Calculated properties

Q: What does HSE give for La₂ZnO₄ (#139)?
A: The calculated smallest direct band-gap energy Eg,dir is 4.29 eV and the bandgap calculated with spin–orbit coupling (SOC) is 1.94 eV.

Task: estimate the HSE result for PbZn₁₁Te₈Se₄ (#1).
Answer: calculated smallest direct band-gap energy Eg,dir 2.19 eV

Q: What does HSE give for Sm₂Zr₂O₅SeS (#129) (remark: 4f levels left out)?
A: The calculated smallest direct band-gap energy Eg,dir is 2.66 eV and the bandgap calculated with spin–orbit coupling (SOC) is 2.49 eV.

Q: What does HSE give for Cs₁₂Ag₅BiCuTa₅Te₂₀Se₄ (#22)?
A: The calculated smallest direct band-gap energy Eg,dir is 1.01 eV and the bandgap calculated with spin–orbit coupling (SOC) is 0.93 eV.

Task: estimate the HSE result for α-silver orthovanadate.
Answer: calculated smallest direct band-gap energy Eg,dir 2.46 eV and bandgap calculated with spin–orbit coupling (SOC) 2.04 eV

Task: estimate the HSE06+D3 result for LuYO3 (R-3).
Answer: calculated smallest direct band-gap energy Eg,dir 6.12 eV, bandgap calculated with spin–orbit coupling (SOC) 6.03 eV, mass per unit volume 7.53 g/cm^3 and decomposition energy (negative if stable) 45 meV per atom

Task: estimate the HSE result for K₂Cu₂TiS₄ (#132).
Answer: calculated smallest direct band-gap energy Eg,dir 2.84 eV
In experiments on it, the band gap is 2.04 eV (optical absorption).

Q: What does r²SCAN give for Na4RhH4F (I4/m)?
A: The calculated smallest direct band-gap energy Eg,dir is 0.64 eV.

Q: What does HSE give for LaBO3 (Pnma)?
A: The calculated smallest direct band-gap energy Eg,dir is 6.77 eV.

Task: estimate the HSE result for LaMo₂SbO₉ (#15).
Answer: calculated smallest direct band-gap energy Eg,dir 4.37 eV and bandgap calculated with spin–orbit coupling (SOC) 4.32 eV

Task: estimate the HSE result for Si₆Se (#119).
Answer: calculated smallest direct band-gap energy Eg,dir 0.78 eV and bandgap calculated with spin–orbit coupling (SOC) 0.77 eV

Task: estimate the HSE result for ZnSBr₂ (#3).
Answer: calculated smallest direct band-gap energy Eg,dir 3.95 eV

Q: What does HSE06+D3 give for BiHgF₈ (#2)?
A: The calculated smallest direct band-gap energy Eg,dir is 2.70 eV, the bandgap calculated with spin–orbit coupling (SOC) is 2.70 eV, the mass per unit volume is 5.81 g/cm^3 and the decomposition energy (negative if stable) is 57 meV per atom.

Task: estimate the r2SCAN+rVV10 result for Na₂CdTe₂ (#72).
Answer: calculated smallest direct band-gap energy Eg,dir 1.98 eV

Task: estimate the HSE result for 9R-silicon.
Answer: calculated smallest direct band-gap energy Eg,dir 2.05 eV
As measured, Si (Fd-3m) has a smallest direct gap of 3.4 eV (298 K, at Γ).

Task: estimate the HSE result for lutetium oxysulfide (Lu₂O₂S) (#164).
Answer: calculated smallest direct band-gap energy Eg,dir 4.24 eV and bandgap calculated with spin–orbit coupling (SOC) 4.11 eV
Measurements on it find an optical gap of 4.48 eV (at an unstated temperature, by diffuse reflectance, on a powder).

Task: estimate the HSE result for KYZrO4 (Pmc21).
Answer: calculated smallest direct band-gap energy Eg,dir 5.50 eV

Q: What does HSE give for ordered Mg₀.₇₅Zn₀.₂₅O (#123)?
A: The calculated smallest direct band-gap energy Eg,dir is 5.38 eV.

Task: estimate the HSE result for K₄Si₅O₁₂ (#82).
Answer: calculated smallest direct band-gap energy Eg,dir 5.84 eV

Task: estimate the HSE result for CdI2-type platinum dioxide.
Answer: calculated smallest direct band-gap energy Eg,dir 3.62 eV

Task: estimate the HSE result for InAlO₃ (#194).
Answer: calculated smallest direct band-gap energy Eg,dir 4.44 eV, mass per unit volume 5.83 g/cm^3 and decomposition energy (negative if stable) 36 meV per atom

Task: estimate the HSE result for CuZnPS₄ (#82).
Answer: calculated smallest direct band-gap energy Eg,dir 3.36 eV

Q: What does r2SCANh give for CuCd₂ZnS₄ (#121)?
A: The calculated smallest direct band-gap energy Eg,dir is 0.82 eV, the mass per unit volume is 4.59 g/cm^3 and the decomposition energy (negative if stable) is 80 meV per atom.

Q: What does HSE give for LiGeIrO₄ (#91)?
A: The calculated smallest direct band-gap energy Eg,dir is 3.98 eV, the mass per unit volume is 7.52 g/cm^3 and the decomposition energy (negative if stable) is -12 meV per atom.